| compound | symmetry | case | method | remark | result | measured |
|---|---|---|---|---|---|---|
| scheelite-type LuVO4 | I41/a | (101) surface, 13.5 Å film | HISS | - | computed Eg^dir 5.270 eV | LuVO4 (I41/amd): optical gap 3.76 eV (at an unstated temperature, by optical absorption, on a single crystal) |
| O3SnTi | P21/m | - | PBEsol+U | - | computed Eg^dir 2.432 eV | - |
| TiSn4S9Se | Cm | - | LDA | doubtful: the gap is so narrow that the bands may be crossed or inverted | computed Eg^dir 0.428 eV | - |
| CuKTe | - | (11-20) thin film, ≈11-Å-thick layer with the outermost K substituted by Rb, indices in the ordered crystal's lattice basis | PBEsol | - | computed Eg^dir 1.298 eV | - |
| Mo2Se3Te | P2/m | atomically thin sheet, 1-layer-thick film | GLLB-SC | - | computed Eg^dir 2.019 eV | Mo2Se3Te (alloy, P63/mmc): optical gap 1.42 eV (1 layer, photoluminescence peak) |
| SnGeO4 | I41md | (110) surface, 9.2 Å film | HISS | - | computed Eg^dir 4.551 eV | - |
| wolframite-type GaO4Ta | - | (010) surface plane, slab thickness = 16.7 Å | HISS+SOC | - | computed Eg^dir 5.842 eV | - |
| AgAlO2 | I-42d | (110) surface, 5.2 Å film | HISS | - | computed Eg^dir 3.759 eV | - |
| Pb3Se4Sn | P4/mmm | - | HSE06 | - | computed Eg^dir 0.224 eV | - |
| BiGaSe3 | P21/m | - | HSE06 | - | computed Eg^dir 1.161 eV | - |
| Cs2H6Si | P-3m1 | (11-20) surface plane, slab thickness = 11.5 Å | HSE06 | - | computed Eg^dir 2.812 eV | - |
| CdNaPS4 | I-4 | (100) surface plane, slab thickness = 9.6 Å | HSE06 | - | computed Eg^dir 3.670 eV | - |
| BaLi2Sb2Sr | P-3m1 | (11-20) surface plane, slab thickness = 4.8 Å | r2SCAN | - | computed Eg^dir 1.094 eV | - |
| O2SrZn | P3121 | (10-10) surface plane, slab thickness = 11.4 Å | HISS | - | computed Eg^dir 4.215 eV | O2SrZn (Pnma): band gap 3.95 eV (nanostructure, optical absorption edge) |
| Sr2Zr3O8 | C2/m | (110) surface, 16.9 Å film | HSE06 | - | computed Eg^dir 5.396 eV | - |
| UBi2O6 | P-3m1 | (11-20) surface, 3.9 Å film | HSE06 | - | computed Eg^dir 3.856 eV | - |
| AsGa2In3Sb4 | Imm2 | - | HISS | - | computed Eg^dir 0.507 eV; hole effective mass (harmonic mean over directions) 0.079 m_0 | - |
| SeTeZn2 | Cm | (010) surface plane, slab thickness = 8.3 Å | r2SCAN | - | computed Eg^dir 2.345 eV | bulk ZnSe0.5Te0.5 (alloy, F-43m): band gap 2.12 eV |
| CaF2 | Fm-3m | (311) surface plane, slab thickness = 9.8 Å | LDA | - | computed Eg^dir 5.979 eV | bulk CaF2 (fluorite, Fm-3m): smallest direct gap 11.7 eV (single crystal, Γ15-Γ1 interband transition, above exciton peak, reflection spectra) |
| AgBi2FS3 | P21/m | (010) surface plane, slab thickness = 3.9 Å | PBEsol | - | computed Eg^dir 1.636 eV | - |
| Mg2Nb2O7 | C2/m | (010) surface, 8.7 Å film | optPBE-vdW | - | computed Eg^dir 3.862 eV | - |
| AsO6SbU | Cm | atomically thin sheet, 2 ML | r²SCAN+D3(BJ)-ATM | - | computed Eg^dir 1.412 eV | - |
| Ca2O4Si | C2/c | (001) surface plane, slab thickness = 5.9 Å | r²SCAN+rVV10 | - | computed Eg^dir 4.392 eV | - |
| Hg3SSe2 | Cc | (010) surface plane, slab thickness = 19.3 Å | r2SCAN | - | computed Eg^dir 0.245 eV | - |
| In2O3 | R-3 | (11-20) surface, 5.5 Å film | r2SCAN | - | computed Eg^dir 1.643 eV | bulk In2O3 (cubic bixbyite, Ia-3): band gap 2.9 eV |
| monoclinic Lu2O3 | C2/m | (100) surface, 11.2 Å film | HSE06 | - | computed Eg^dir 4.713 eV | bulk Lu2O3 (Ia-3): band gap 5.5 eV |
| Cd3Hg2Te5 | Imm2 | (100) surface plane, slab thickness = 6.9 Å | HSE06 | - | computed Eg^dir 1.860 eV | - |
| KNaZnSe2 | - | (001) film, about 8 Å thick (on the ordered crystal's own axes), with Te for the outermost Se | HISS | - | computed Eg^dir 3.073 eV | - |
| trigonal Cl6InNa3 | P-31c | (0001) surface plane, slab thickness = 6.2 Å | HSE06 | - | computed Eg^dir 5.500 eV | - |
| Cs2LiSb | Cmcm | (010) surface plane, slab thickness = 21.8 Å | HSE06 | - | computed Eg^dir 0.629 eV | - |
| RbSbTe2 | R3m | (11-20) surface plane, slab thickness = 4.4 Å | HISS | - | computed Eg^dir 2.475 eV | - |
| PtS6SnTi | R3 | atomically thin sheet, 4 ML | rVV10 | - | computed Eg^dir 0.661 eV | - |